DFT results

FeBi$_2$F$_8$ (C2/m), (100)-oriented surface, 9.3 Å film by HSE06 → largest atomic spin magnetic moment 3.410 μ_B
GdAlO$_3$ (Imma) by Hartree-Fock → largest atomic spin magnetic moment 7.005 μ_B [expt.: GdAlO3 (Pnma): ordered moment 6.1 μB (for Gd, below 0.83 of the Néel temperature, neutron diffraction)]
MnAg$_3$S$_4$ (I$\bar{4}$2m), (100)-oriented surface, 14.0 Å film by HSE12s → largest atomic spin magnetic moment 3.700 μ_B
AmOCl (P4/nmm) by PBEsol → largest atomic spin magnetic moment 5.333 μ_B
NiTeO$_4$ (Imma), (110)-oriented surface, 6.4 Å film by HSE06 (remark: not the ground state) → largest atomic spin magnetic moment 1.002 μ_B
WCoMg$_2$O$_6$ (R3, no. 146), silver substituting for magnesium (Ag$_{\mathrm{Mg}}$) (site 1 of 2), 1 out of 8 by r2SCAN (remark: doubtful: the run may have ended in a false, metastable or unconverged electronic or spin state) → largest atomic spin magnetic moment 2.792 μ_B
MnSb2O6 (P-31m), (11-20) surface, 10.4 Å film by PBEsol → largest atomic spin magnetic moment 4.271 μ_B
Fe4PtNi (Pmmm), (110) surface, 4.2 Å film by PBEsol → largest atomic spin magnetic moment 2.901 μ_B
Cr$_2$Si$_2$O$_7$ (C2/m) by r2SCAN (remark: not the ground state) → largest atomic spin magnetic moment 2.598 μ_B
UV$_2$O$_6$ (P$\bar{3}$1m) by HISS → largest atomic spin magnetic moment 1.211 μ_B
Ti2VSn2S10 (C2/m) by r2SCAN → largest atomic spin magnetic moment 1.062 μ_B
Fe2GaAl (Fm-3m), neutral Fe vacancy, 32-atom cell by r2SCAN (remark: doubtful: the cell, or its vacuum, may be too small for this result) → largest atomic spin magnetic moment 2.908 μ_B
CeSb (Fm$\bar{3}$m) by rMS-RPBEl → largest atomic spin magnetic moment 0.798 μ_B [expt.: ordered moment 2 μB (magnetically ordered phases, for Ce, quoted from earlier experiments)]
RbTiSe2 (C2/c), (001) surface, 8.3 Å film by HSE06 → largest atomic spin magnetic moment 0.855 μ_B
YCuF$_6$ (R$\bar{3}$) by r2SCAN → largest atomic spin magnetic moment 1.266 μ_B
BaFeTeO$_6$ (P312), (11$\bar{2}$0)-oriented surface, 5.1 Å film by r2SCAN (remark: doubtful) → largest atomic spin magnetic moment 2.873 μ_B
TlMnCl$_3$ (Pnma), (010)-oriented surface, 7.5 Å film by PBEsol → largest atomic spin magnetic moment 4.348 μ_B
Mn$_2$Cr$_3$AlSe$_8$ (R$\bar{3}$m) by HSE12 → largest atomic spin magnetic moment 4.505 μ_B
Ba2V3O9 (P21), Y substituting for V (site 1 of 3), 1 in 6 by r2SCAN (remark: doubtful) → largest atomic spin magnetic moment 0.000 μ_B
Sr$_2$FeO$_3$ (Immm), (010)-oriented surface, 7.6 Å film by MVS → largest atomic spin magnetic moment 3.649 μ_B
Al$_6$BAs$_7$ (R3m), neutral vacant As site (site 4 of 7), 56-atom cell by PBEsol → largest atomic spin magnetic moment 0.082 μ_B
Cs$_2$RbMnO$_4$ (Imm2) by r2SCAN → largest atomic spin magnetic moment 1.555 μ_B
Cr$_2$Ag$_2$SbS$_6$ (C2/m), (010)-oriented surface, 10.7 Å film by HSE06 → largest atomic spin magnetic moment 2.901 μ_B
NaMoF6 (Fm-3m) by HSE06 → largest atomic spin magnetic moment 0.880 μ_B
InGaZnO4 (R3m), Re substituting for Ga, 1 in 4 by HLE16 (remark: doubtful: differences from other cells or methods may come from unequal k-meshes, smearings or other settings) → largest atomic spin magnetic moment 3.129 μ_B
orthorhombic Al2MnO8W (Cmmm) by r2SCAN+rVV10 → largest atomic spin magnetic moment 2.582 μ_B
Mg3BN3 (P4/mmm), Cu substituting for Mg (5-fold site), 1 in 24 by r2SCAN → largest atomic spin magnetic moment 0.184 μ_B
ZnMoF$_6$ (C2/m), sheet, 2 layers by r2SCAN → largest atomic spin magnetic moment 1.259 μ_B
YH6Cu3O6Cl3 (P-3m1), Se substituting for Cl (14-fold site), 1 in 6 by r2SCAN (remark: not the ground state) → largest atomic spin magnetic moment 0.705 μ_B
rhombohedral LaGaO3 (R-3c), Nb substituting for La, 1 in 6 by r2SCAN (remark: doubtful) → largest atomic spin magnetic moment 1.200 μ_B
CoPtF$_6$ (P$\bar{3}$1c) by r2SCAN+rVV10 → largest atomic spin magnetic moment 2.678 μ_B
TiMnRuSi (F$\bar{4}$3m), neutral interstitial C atom, 32-atom cell by r2SCAN (remark: doubtful) → largest atomic spin magnetic moment 2.255 μ_B